First-principles data

When TaGaO4 (P2/c) is measured, the band gap is 4.61 eV (powder, diffuse reflectance).
Task: estimate the AK13 result for wolframite-type TaGaO₄.
Answer: calculated widest gap near the Fermi level 4.207 eV and calculated gap between filled and empty levels 4.207 eV

Q: What does HSE give for the (100) surface of Pt2Al (space group Pnma) (8.1 Å film) (remark: doubtful)?
A: The work function is 4.7 eV.

Task: estimate the GGA-PBEsol result for the (110) facet of beryllium zinc telluride (BeZnTe₂) (space group I-42d, No. 122) (4.1 Å film).
Answer: surface energy 0.3 J/m²

Q: What does LDA give for Cs6Li9S2Br13 (space group P1) (far pair) (remark: doubtful: it includes the strain energy of another functional's geometry)?
A: The interaction energy of the pair (negative for attraction) is -0.244 eV.

Task: estimate the GGA-PBEsol result for a boron substitutional on nitrogen in calcium nickel nitride (CaNiN) (space group P4₂/mmc, No. 131) (1 in 8).
Answer: substitution energy 2.7 eV

Task: estimate the HSE result for chalcopyrite AlLiTe₂ (110) (6.7 Å film).
Answer: surface energy 0.4 J/m²

Task: estimate the N12 result for the (100) facet of yttrium rhodium silicide (Y₂RhSi₂) (space group P4/mbm, No. 127) (13.0 Å film).
Answer: calculated band gap 0.0 eV

Task: estimate the LDA result for ordered AlP₀.₂Sb₀.₈ (100) (space group I-4, No. 82) (14.2 Å film).
Answer: ionization potential 4.9 eV